When Hf₆Sc₁₃RbS₃₂ (P-1, triclinic) is calculated with r²SCAN+rVV10, the atomic volume is 23.1 Å^3/atom.
When ZnPd₅Se (P4/mmm, tetragonal) is calculated with DFT-r2SCAN, the atomic volume is 15.6 Å^3/atom.
We ran DFT-r2SCAN on Nd₂O₂Se (P-3m1, trigonal) (spin-restricted) and found that its atomic volume is 19.6 Å^3/atom. In the lab, Nd2O2Se (P-3m1) shows a volume of 19.12 Å³/atom (diffraction).
We ran DFT-r2SCAN on H-LaBO₃ (P2₁/m, monoclinic) and found that its atomic volume is 12.9 Å^3/atom. As measured, it has a volume of 12.86 Å³/atom (diffraction).
When MgBa₂S₃ (Pnma, orthorhombic) is calculated with r²SCAN+rVV10, the atomic volume is 27.4 Å^3/atom.
We ran r²SCAN+rVV10 on RhLa₅Te₄ (C2/m, monoclinic) and found that its atomic volume is 32.7 Å^3/atom.
When WMg₃N₄ (Pmn2₁, orthorhombic) is calculated with DFT-HSE06, the atomic volume is 12.9 Å^3/atom.
When Cu₄YLa (C2/m, monoclinic) is calculated with DFT-r2SCAN, the atomic volume is 19.2 Å^3/atom.